{"formula": "cryolite-type F6Na3Ni", "xc": "r²SCAN+rVV10", "shear modulus [GPa]": 28, "E [GPa]": 71}
{"formula": "LiNiCoS4", "sg": "Imma", "case": "no spin", "xc": "r2SCAN", "theoretical minimum direct band gap [eV]": 0.39}
{"formula": "BaAg2GeTe4", "sg": "I-42m", "case": "(100) surface", "xc": "r2SCAN", "surface energy per unit area [J/m2]": 0.23}
{"formula": "Pt3Ge2", "sg": "Pnma", "xc": "r2SCAN", "magnetic moment [μB per atom]": 0.00}
{"formula": "GeMg2P4Sn", "sg": "I-4", "case": "(001) slab", "xc": "r2SCAN", "remark": "may be polar", "surface energy per unit area [J/m2]": 0.92}
{"formula": "LaMoO4", "sg": "C2/c", "xc": "r2SCAN", "theoretical minimum direct band gap [eV]": 0.16}
{"formula": "Ca6HfO8", "sg": "Fm-3m", "xc": "r²SCAN0", "theoretical minimum direct band gap [eV]": 6.98, "crystal density [g/cm³]": 4.24, "energy above the lowest-energy combination of other phases [meV atom⁻¹]": 13}
{"formula": "In2MgS4", "sg": "R-3m", "xc": "rev-vdW-DF2", "cell volume per atom [Å³ per atom]": 24.0, "measured": "In2MgS4 (Fd-3m): volume 21.80 Å³/atom (diffraction)"}
{"formula": "Ga3Ta", "sg": "I4/mmm", "case": "(112) slab", "xc": "r2SCAN", "H adsorption energy (r2SCAN) [eV]": -0.48, "r²SCAN adsorption energy of OH [eV]": -1.101, "atomic hydrogen adsorption energy minus OH adsorption energy from the r²SCAN meta-GGA [eV]": 0.62}
{"formula": "MgIn3", "sg": "Pm-3m", "xc": "r2SCAN", "crystal density [g/cm³]": 6.30, "energy above the lowest-energy combination of other phases [meV atom⁻¹]": 15, "cohesive energy per atom [eV/atom]": 2.30, "D(EF) [per eV per atom]": 0.32}
{"formula": "Al7Ni16Zr6", "sg": "Fm-3m", "xc": "r2SCAN", "minimum anti-site pair energy [eV]": 0.71}
{"formula": "Mg2MnWO6", "sg": "R3", "xc": "r²SCAN+U+rVV10", "theoretical VBM–CBM gap [eV]": 2.37}